First-principles data

Crystal	Space group	Case	Method	Remark	Result	lab value
SrAlSi (11-20) surface	No. 187	8.5 Å thin film	WC	-	theoretical band gap 0.00 eV	bulk SrAlSi (phase not stated): band gap 0 eV (a metal, no gap)
InGa3AlP5	No. 160	-	HSE03	-	theoretical widest gap near the Fermi level 1.843 eV; theoretical gap between filled and empty levels 1.843 eV	-
Cu2InAlO4	No. 164	-	PBEsol+U	-	mean electron mass 0.46 electron masses	-
IrSb3	Im-3	neutral Ir vacancy, 32-atom cell, Sb-rich	r2SCAN	doubtful	defect formation energy 1.78 eV	-
2-manganese tetraphosphide	-	-	PBE	-	volume 14.6 Å³ per atom	volume 14.61 Å³/atom (diffraction)
Sn2GeSe6	R-3	sheet, 1 layer	MS2	-	ionization potential 6.02 eV	-
Ta4Cr3WN8	No. 187	-	MS2	doubtful: it includes the strain energy of another functional's geometry	energy of mixing from TaWN2 and TaCrN2 in the P-6m2 structure -52.89 meV/atom	-
WSSe	-	neutral S vacancy in a sheet, 36-atom cell	PBEsol	doubtful	ionization potential 5.79 eV	-
FeCoPd2	No. 47	substitutional Ga impurity at the Fe site (GaFe), 1 of 8 replaced	PBE	-	substitution energy -1.04 eV	-
barium selenite (BaSeO3)	No. 11	-	PBEsol	-	volume 17.0 Å³ per atom	-
wurtzite gallium antimonide (11-20) surface	No. 186	6.5 Å thin film	PBE+D3(BJ)	-	ionization potential 4.76 eV	GaSb (F-43m): ionisation energy 4.71 eV (photothreshold)
Si2GeSn	R3m	(11-20) surface, 4.1 Å film, hydrogen-capped	PBEsol	-	ionization potential 4.97 eV	-
SnMoS2Se2	P3m1	neutral Mo vacancy (site 2 of 2), 36-atom cell	rSCAN	-	density of states within about 0.4 eV of the Fermi level 0.309 states/eV per atom	-
Ag4Zn2Si2S5O3	No. 1	-	r2SCAN	-	volume 17.8 Å³ per atom	-
TiNbSi4	No. 22	neutral antisite Si on the Nb sublattice (SiNb), 36-atom cell, μ_i = μ_i(pure element)	PW91	doubtful: it includes the strain energy of another functional's geometry	defect formation energy 4.49 eV	-
Sc2ZnGeO6	No. 146	-	r2SCAN	-	elastic constant C13 80.19 GPa; elastic constant C33 206.4 GPa; elastic constant C44 61.79 GPa; Poisson's ratio (Hill average) 0.301	-